When B6NP5 in Pmm2, No. 25 (-1.5% biaxial strain in the (001) plane) is calculated with PET-MAD-S 1.6 (machine-learned potential), the mean atomic volume is 10 Å^3/atom.
When SrZnF4 in Cmcm is calculated with PET-OMat-S (machine-learned potential), the mean atomic volume is 15 Å^3/atom. Measurements on SrZnF4 (I41/a) find a volume of 14.42 Å³/atom (diffraction).
We ran DFT (PBEsol) on the Cr-Mn-Ir-Ni compound CrMnIrNi in Pmmm, No. 47 (remark: not the ground state; doubtful) and found that its mean atomic volume is 11 Å^3/atom.
When Ag2CuPS4 in I-42m, No. 121 is calculated with vdW-DF-cx, the mean atomic volume is 20 Å^3/atom.
We ran rev-vdW-DF2 on W2MoS2Se2Te2 in P3m1, No. 156 (-1.5% biaxial strain in the (0001) plane) and found that its mean atomic volume is 21 Å^3/atom.
We ran rev-vdW-DF2 on tin niobium molybdenum sulfide (SnNbMo2S8) in P-6m2, No. 187 and found that its mean atomic volume is 19 Å^3/atom.
We ran DFT (PBEsol) on Ti3Si3CN5 in P3m1, No. 156 and found that its mean atomic volume is 10 Å^3/atom.
When pyrochlore Lu2V2O7 (no spin) is calculated with r2SCAN-L, the mean atomic volume is 11 Å^3/atom.
We ran PET-OMat-S (machine-learned potential) on the Sc-Co-Ni compound Sc6CoNi in Pmmm, No. 47 (-2.4% uniaxial strain along [010]) and found that its mean atomic volume is 20 Å^3/atom.
We ran DFT (PBEsol) on manganese germanide (MnGe2) in C2/m, No. 12 and found that its mean atomic volume is 14 Å^3/atom.
We ran DFT (PBEsol) on B20 CoGe in P213 and found that its mean atomic volume is 12 Å^3/atom.
We ran optB88-vdW on W2AlC in P63/mmc and found that its mean atomic volume is 13 Å^3/atom.